First-principles data

We ran vdW-DF-C09 on PtAg2CuAl4 (space group P3m1) (remark: doubtful: it includes the strain energy of another functional's geometry) and found that its ΔHf is -0.3 eV atom⁻¹. We ran DFT-PBEsol on CoAgSn6 (space group R-3, #148) and found that its lowest optical phonon frequency at Γ (imaginary shown as negative) is 31.66 cm⁻¹. We ran DFT-HSE06 on PtCu2Al4 (space group C2/m, #12) (fixed CoCu2Al4 cell) (remark: doubtful: the k-mesh, or the interpolation on it, may be too coarse) and found that its DOS within ~0.2 eV of EF is 0.315 states/eV per atom. When ZrTa3Sn2 (space group Fmm2, #42) is calculated with OFR2, the DOS within ~0.2 eV of EF is 0.695 states/eV per atom. We ran r2SCAN0 on In3Ga2BP6 (space group P3m1, #156) (fixed In3Ga2BAs6 cell) and found that its calculated smallest valence-to-conduction band gap at the same k-point is 1.198 eV. We ran DFT-PBEsol on YTiTa2O8 (space group P2, #3) and found that its optical reflectance for 589 nm light is 13.70 %, its real part of the complex refractive index at 589 nm is 2.167, its 589 nm extinction coefficient is 0.118, its real part of the complex refractive index at 193 nm is 2.043 and its 193 nm extinction coefficient is 1.349. When V2Si (space group I4/mmm, #139) is calculated with vdW-DF-C09, the DOS within ~0.2 eV of EF is 0.582 states/eV per atom and the average electron speed at the Fermi level is 3.380 10⁵ m/s. We ran DFT-PBEsol on TaVGe (space group Imma) and found that its average volume per atom is 15 Å³ per atom. Experimentally, unstrained Li2O (Fm-3m) has a volume of 8.26 Å³/atom (diffraction). When anticotunnite dilithium oxide (biaxially strained by +1.5% in the (100) plane) is calculated with DFT-PBEsol, the average volume per atom is 8 Å³ per atom. When PbS (space group Pm-3m) (at 1.5 GPa) is calculated with PBEsol+D3, the average electron speed at the Fermi level is 5.652 10⁵ m/s. We ran SevenNet-0 (machine-learned potential) on Sr2Sc2O5 (space group P4/mmm, #123) (-3% [100] uniaxial strain, lateral dimensions fixed) and found that its strain energy Es is 5.971 meV atom⁻¹ and its σ (uniaxial, tension positive) is -4.245 GPa. We ran DFT-r2SCAN on MgRuCuZn (space group Pmmm, #47) (biaxially strained by +1.2% in the (001) plane) and found that its DOS within ~0.2 eV of EF is 0.417 states/eV per atom, its average electron speed at the Fermi level is 4.501 10⁵ m/s, its strain energy Es is 3.018 meV atom⁻¹ and its avg. in-plane stress (+ = tension) is 2.891 GPa. We ran revM11 on Ag3TaSeTe3 (space group R3m, #160) and found that its calculated smallest valence-to-conduction band gap at the same k-point is 4.691 eV. When Mg2Hg2Zn3CdS8 (space group Pm, #6) is calculated with DFT-HSE06, the energy at which optical absorption first reaches 10 per micrometre is 3.592 eV, the optical reflectance for 589 nm light is 19.38 %, the real part of the complex refractive index at 589 nm is 2.570, the 589 nm extinction coefficient is 0.080, the real part of the complex refractive index at 193 nm is 2.654 and the 193 nm extinction coefficient is 1.038. We ran DFT-PBEsol on YLuH2O2S2 (space group Pm, #6) and found that its directionally averaged hole effective mass (harmonic mean) is 0.953 m_0. When MnZn4Cd2 (space group I4/mmm, #139) is calculated with DFT-HSE06 (remark: not the ground state), the DOS within ~0.2 eV of EF is 0.381 states/eV per atom, the spin polarisation in the vicinity of the Fermi level is -29.12 % and the largest local spin magnetic moment μ_spin is 4.253 μB. We ran DFT-HSE06 on RuAg2O2F4 (space group C2/m, #12) (biaxially strained by -2% in the (010) plane) and found that its calculated energy band gap is 2.0 eV. When PtAg3Cu4 (space group Pmm2, #25) (biaxially strained by +0.5% in the (100) plane) is calculated with vdW-DF-C09, the DOS within ~0.2 eV of EF is 0.243 states/eV per atom. We ran DFT-HSE06 on Cd3HgS4 (space group R3m, #160) (biaxially strained by +3% in the (11-20) plane) and found that its energy at which optical absorption first reaches 10 per micrometre is 2.887 eV, its optical reflectance for 589 nm light is 19.63 %, its real part of the complex refractive index at 589 nm is 2.541, its 589 nm extinction coefficient is 0.328, its real part of the complex refractive index at 193 nm is 2.701 and its 193 nm extinction coefficient is 1.265. We ran N12 on TaTiW4 (space group C2/m, #12) (remark: doubtful: it includes the strain energy of another functional's geometry) and found that its ΔHf is -0.1 eV atom⁻¹. When Cu2InGa4 (space group C2/m, #12) (biaxially strained by -3% in the (100) plane) is calculated with vdW-DF-cx, the DOS within ~0.2 eV of EF is 0.317 states/eV per atom. We ran DFT-r2SCAN on Ba2AlBi5 (space group I4mm, #107) and found that its lowest optical phonon frequency at Γ (imaginary shown as negative) is 26.86 cm⁻¹. We ran DFT-PBEsol on Cr2NiSn3 (space group Cmmm) and found that its ΔHf is 0.1 eV atom⁻¹. When Nb2Sn3Ge (space group Fdd2, #43) (+2.4% [001] uniaxial strain, lateral dimensions fixed) is calculated with DFT-r2SCAN, the DOS within ~0.4 eV of EF is 0.501 states/eV per atom, the strain energy Es is 6.797 meV atom⁻¹ and the σ (uniaxial, tension positive) is 3.861 GPa. When MgCd2Hg2Te5 (space group Imm2, #44) is calculated with DFT-PBEsol, the ΔHf is -0.4 eV atom⁻¹. When MgSn4N5 (space group Immm, #71) is calculated with MS-PBEl, the DOS within ~0.2 eV of EF is 0.160 states/eV per atom. We ran DFT-HSE06 on C32H16B2Co2O8 (space group P-1, #2) and found that its calculated smallest valence-to-conduction band gap at the same k-point is 2.717 eV. We ran vdW-DF2 on magnesium zirconium trioxide (space group P4mm, #99) (fixed MgTiO3 cell) and found that its me* is 0.41 m_0. When Hf4ScGaN2 (space group P-6m2, #187) (+2% uniaxial strain parallel to [1-100]) is calculated with LAK, the DOS within ~0.2 eV of EF is 0.442 states/eV per atom. We ran HSE06+D3(BJ) on Cu2RhCl6 (space group R-3, #148) and found that its largest local spin magnetic moment μ_spin is 0.343 μB. We ran optPBE-vdW on BaRhSeO6 (space group P312, #149) and found that its average volume per atom is 15 Å³ per atom. We ran DFT-HSE06 on Mo8Cr (space group I4/mmm, #139) and found that its ΔHf is 0.1 eV atom⁻¹.